Computed values

PBE gives sodium iron trifluoride (Cmcm, No. 63) (+1.5% biaxial (010) strain at constant perpendicular cell length) a magnetic moment of 0.80 μB per atom.
PBE predicts that As3 Cd4 Cu1 (P-6m2, No. 187) has a volume of 22.1 A^3/atom.
PBE gives monoclinic InGaO3 (C2/m, No. 12) a volume of 12.0 A^3/atom. When InGaO3 (P63/mmc) is measured, the volume is 11.42 Å³/atom (diffraction).
PBEsol gives Pd1 Si2 Ti1 (P4/mmm, No. 123) a D(E) averaged from about 0.2 eV below to about 0.2 eV above EF of 0.472 states/eV per atom and a mean Fermi velocity ⟨vF⟩ of 4.438 10⁵ m/s.
PET-OMat-S (machine-learned potential) gives Rh2 Th1 (P6_3/mmc, No. 194) a volume of 19.3 A^3/atom. Measurements on it find a volume of 18.09 Å³/atom (diffraction).
PBE gives HfZr3O8 (P-4m2) (+0.8% uniaxial strain along [110]) a volume of 11.5 A^3/atom.
MACE-MPA-0 (machine-learned potential) predicts that Al1 N4 Y3 (R-3m, No. 166) (using the Y3ScN4 cell parameters) has a wavenumber of the lowest-lying optical phonon at the Brillouin zone centre (negative if imaginary) of -133.2 cm⁻¹.
r2SCAN gives Al7 As6 Sb1 (I-4m2, No. 119) (using the Ga7As6Sb cell parameters) a calculated bandgap energy of 1.41 eV.
PBEsol gives 2H-zinc(II) selenide ((0001) in-plane biaxial strain of +2%) a length of lattice vector a of 4.059 Å, a c-axis length of 6.461 Å, a calculated density of 5.199 g cm⁻³, an avg. NN distance rNN of 2.452 Å, a shortest bond length from Zn to its first coordination sphere of 2.452 Å and a longest Zn bond length in the first coordination shell of 2.470 Å. As measured, unstrained ZnSe (wurtzite, P63mc) has a = 3.996 Å (298 K) and a density of 5.266 g/cm³.
LDA gives zinc blende SiGe a low-frequency dielectric constant of 14.9.
SevenNet-l3i5 (machine-learned potential) predicts that Ge2 N8 Si3 Sn1 (C2, No. 5) ((001) in-plane biaxial strain of +2%) has a volume of 11.6 A^3/atom.
PBEsol gives Bi1 In1 Li2 S4 (C2/m, No. 12) a calculated density of 4.950 g cm⁻³, an avg. NN distance rNN of 2.631 Å, a length of lattice vector a of 12.51 Å, a unit cell dimension b of 3.820 Å, a c-axis length of 6.642 Å and a ∠(a, c) of the conventional cell of 100.1 deg.